MoLaGe₃ in P6₃/mmc, in the unit cell of LaCrGe₃ / DFT-PBE / density of states within about 0.2 eV of the Fermi level: 0.376 states/eV per atom
AgNb in Cmmm / SCAN / density of states within about 0.2 eV of the Fermi level: 0.708 states/eV per atom / mean Fermi velocity: 5.766 10⁵ m/s
Mo₃NbC₂N₂ in P3m1 / DFT (LDA) / density of states within about 0.2 eV of the Fermi level: 0.280 states/eV per atom
ZrCr₂CN₂ in I4mm, under biaxial strain of -2.4% in the (001) plane / DFT (r2SCAN) / density of states within about 0.2 eV of the Fermi level: 0.413 states/eV per atom / spin polarisation near the Fermi level: 63.56 % / largest spin moment on one atom: 2.812 μB / energy relative to the unstrained cell: 23.61 meV/atom / mean in-plane stress, positive in tension: -15.79 GPa
fcc cobalt, +1.5% strain along [111], no Poisson relaxation / DFT-PBE / density of states within about 0.2 eV of the Fermi level: 1.203 states/eV per atom / mean Fermi velocity: 3.638 10⁵ m/s / spin polarisation near the Fermi level: -74.88 % / largest spin moment on one atom: 1.691 μB / energy relative to the unstrained cell: 2.713 meV/atom / uniaxial stress, positive in tension: 5.640 GPa [measured: Co (cubic close-packed (fcc), nanocrystalline, Fm-3m): ordered moment 1.8 μB (film, 21.6 nm, for Co, 300 K, SQUID magnetometry)]
simple cubic tin / DFT-PBE (remark: doubtful) / density of states within about 0.2 eV of the Fermi level: 0.602 states/eV per atom
WNI, ultrathin sheet, in the unit cell of WNBr / MS2 / density of states within about 0.2 eV of the Fermi level: 0.432 states/eV per atom
Pt₆FeMn in P4/mmm, under biaxial strain of +0.8% in the (100) plane / SCAN / density of states within about 0.2 eV of the Fermi level: 0.588 states/eV per atom / spin polarisation near the Fermi level: 8.63 % / largest spin moment on one atom: 4.068 μB
AlGaNAs in Pmm2, -1% uniaxial strain parallel to [001] / SCAN / density of states within about 0.2 eV of the Fermi level: 0.114 states/eV per atom
simple cubic Ge in Pm-3m / DFT (r2SCAN) (remark: doubtful) / density of states within about 0.2 eV of the Fermi level: 0.446 states/eV per atom / mean Fermi velocity: 14.47 10⁵ m/s
Ag (elemental silver) in R3̄m, at p = 2 GPa / MS2 / density of states within about 0.2 eV of the Fermi level: 0.278 states/eV per atom / mean Fermi velocity: 12.95 10⁵ m/s
FeI₂ (ferrous iodide), ultrathin sheet / DFT (r2SCAN) / density of states within about 0.2 eV of the Fermi level: 0.975 states/eV per atom / spin polarisation near the Fermi level: -100 % / largest spin moment on one atom: 3.519 μB
Co₂LuGeSi in I4mm, in the unit cell of LaCo₂GeSi / DFT-PBEsol / density of states within about 0.2 eV of the Fermi level: 0.696 states/eV per atom
Co₄MoTi in F4̄3m / DFT-PBEsol / density of states within about 0.2 eV of the Fermi level: 1.724 states/eV per atom
TiAl₃ (titanium trialuminide) in I4/mmm, in the unit cell of HfAl₃ / DFT-PBEsol / density of states within about 0.2 eV of the Fermi level: 0.370 states/eV per atom
Mn₂NCl in P3m1, under biaxial strain of +1.2% in the (0001) plane / DFT-PBE / density of states within about 0.2 eV of the Fermi level: 0.611 states/eV per atom / mean Fermi velocity: 1.849 10⁵ m/s / spin polarisation near the Fermi level: 25.82 % / largest spin moment on one atom: 3.267 μB / energy relative to the unstrained cell: 3.877 meV/atom / mean in-plane stress, positive in tension: 3.893 GPa
MoTiHf₂Si₄ in Pmmm, at p = 12 GPa / RPBE / density of states within about 0.2 eV of the Fermi level: 0.581 states/eV per atom
ReMoS₄ in Pm / PW91 / density of states within about 0.2 eV of the Fermi level: 0.520 states/eV per atom
Ni₆BAs₂ in P6̄2m / DFT (LDA) / density of states within about 0.2 eV of the Fermi level: 0.248 states/eV per atom
L12 Ir₃Ta / DFT-PBEsol / density of states within about 0.2 eV of the Fermi level: 0.368 states/eV per atom / mean Fermi velocity: 5.990 10⁵ m/s
CuPtAsS₂ in Cmc2₁, +1.2% uniaxial strain parallel to [010] / optB88-vdW (remark: doubtful) / density of states within about 0.2 eV of the Fermi level: 0.095 states/eV per atom
InAlO3 in Pm-3m / PW91 / density of states within about 0.2 eV of the Fermi level: 0.271 states/eV per atom
Sb₄N₅ in I4/m / DFT-PBEsol / density of states within about 0.2 eV of the Fermi level: 0.266 states/eV per atom
NiCoK₂O₄ in P3̄m1 / DFT-PBE (remark: doubtful) / density of states within about 0.2 eV of the Fermi level: 0.287 states/eV per atom / spin polarisation near the Fermi level: 72.89 %